Task: estimate the DFT (r2SCAN) result for LiHf4Te8 in C2/m.
Answer: bulk elastic modulus 26 GPa

Q: What does r2SCAN's bands fitted to HSE06's (with spin-orbit coupling) give for strontium metaborate in Pbcn, #60?
A: The Eg used (HSE06+SOC) is 6.83 eV.

Q: What does r2SCAN0 give for spinel zinc gallate (remark: without LO-TO splitting)?
A: The maximum zone-center phonon frequency (no LO-TO splitting) is 746 cm-1.
Experimentally, it has a highest zone-centre phonon of 714 cm⁻¹ (Raman).

Task: estimate the r2SCAN+rVV10 result for SrZnF4 in Cmc2_1, #36.
Answer: formation enthalpy -3.44 eV per atom

Q: What does r2SCAN+U give for Mg3Nb2O8 in C2/c, #15?
A: The shear elastic modulus is 72 GPa and the Young's modulus (Y) is 186 GPa.

Task: estimate the phonons at Γ and the response to a field (r2SCAN+rVV10) result for BaSbSe2F in P-1, #2.
Answer: relative permittivity εr (static, AMSET input) 11.0 and effective polar-mode energy Epo 24 meV

Task: estimate the r2SCAN+rVV10 result for C6O3N6 in P2_1, #4.
Answer: volumetric mass density 1.81 g/cm^3, ΔE vs. competing phases 736 meV/atom and E_coh 5.27 eV per atom

Q: What does DFT (r2SCAN) give for the Ta4SiB(310) surface in P4/mcc, #124?
A: The surface energy σ is 3.34 J m-2.

Q: What does DFT (r2SCAN) give for BaPd2In3 in Cmcm, #63?
A: The net magnetization is 0.00 μB per atom.

Task: estimate the hybrid DFT (HSE06) result for SrAl2O4 in P21.
Answer: calculated Eg (direct) 6.09 eV
When it is measured, the band gap is 6.5 eV.

Q: What does hybrid DFT (HSE06) give for BaPbAl4O8 in Imm2 (remark: without LO-TO splitting)?
A: The maximum zone-center phonon frequency (no LO-TO splitting) is 902 cm-1.

Q: What does DFT (r2SCAN) give for the KU2P3O14(011) surface in Pbcn, #60?
A: The surface energy σ is 0.67 J m-2.

Q: What does DFT (r2SCAN) give for Sr3As4 in Fdd2, #43?
A: The aa component of the lattice thermal conductivity tensor at 300 K (BTE with r2SCAN force constants) is 1.73 W/(m·K), the BTE-calculated b-direction phonon thermal conductivity κph at 300 K in r2SCAN is 1.56 W/(m·K), the c-axis lattice thermal conductivity at 300 K from the Boltzmann transport equation with r2SCAN is 1.62 W/(m·K), the phonon mean free path at 50% cumulative lattice thermal conductivity at 300 K (BTE, r2SCAN) is 28.3 nm, the isotopically pure average lattice thermal conductivity at 300 K (r2SCAN, BTE) is 1.64 W/(m·K) and the four-phonon contribution to the total scattering rate of heat-carrying phonons at 300 K (BTE, r2SCAN) is 5.1 %.

Task: estimate the r2SCAN+rVV10 result for Al2TeS2 in I4_1md, #109.
Answer: atomic volume 25.2 Å^3/atom

Task: estimate the r2SCAN, harmonic result for palladium(II) oxychloride in I4_1/amd, #141.
Answer: softest optical mode frequency at the Γ point (r2SCAN, negative for an unstable mode) 92 cm-1, highest q = 0 phonon frequency from the analytic part of the r2SCAN dynamical matrix 643 cm-1, lowest cell-doubling phonon frequency (r2SCAN, negative if imaginary) -21 cm-1, r2SCAN imaginary soft-mode frequency (most negative value, 0 if none) -21 cm-1 and highest frequency in the r²SCAN phonon dispersion 647 cm-1

Task: estimate the optB88-vdW result for Th2SI2 in R-3m, #166.
Answer: atomic volume 32.3 Å^3/atom

Task: estimate the DFT (r2SCAN) result for Zr3Cu3Sn3H2 in P-62m, #189.
Answer: ratio of the second-largest to the largest principal plasma energy 1, solar absorptance αs (flat surface) 47 %, T_vis (daylight, 10 nm thick film) 22 %, quasi-static Q_LSPR (−ε1/ε2) at 633 nm 0.00, reflectance at 633 nm 49 % and difference in reflectivity between polarization directions at a wavelength of 633 nm 2 points

Q: What does PBEsol, for the best-conducting or the mean polarisation give for ScNi in Pm-3m, #221 (wavelength: 250, thickness: 10) (remark: above a zero of ε1 at 1.94 eV that is too damped to count)?
A: The lowest plasmon energy ħω_p (highest-conductivity or averaged polarization) is 12.88 eV.

Q: What does DFT (r2SCAN) give for RuSbO4 in I4_1md, #109?
A: The atomic volume is 11.3 Å^3/atom.

Q: What does DFT (r2SCAN) give for the GaSi3C3N(010) surface in Pm, #6?
A: The IP is 5.02 eV.

Task: estimate the DFT (r2SCAN) result for Bi7O5F11 in C2.
Answer: bulk elastic modulus 65 GPa

Task: estimate the HSE06 with independent particles, at long wavelengths result for Mg3NiO4 in R-3m, #166 (wavelength: 193).
Answer: zero-frequency refractive index n(0) from HSE06 bands in the IPA 1.77 and long-wavelength birefringence in the independent-particle approximation with HSE06 bands 0.005

Q: What does DFT (r2SCAN) give for BaZn2O3 in Immm, #71?
A: The formation enthalpy is -2.03 eV per atom.

Q: What does DFT (r2SCAN) give for ZnIn2GeN4 in Pc, #7?
A: The volumetric mass density is 6.60 g/cm^3, the ΔE vs. competing phases is 16 meV/atom and the E_coh is 3.86 eV per atom.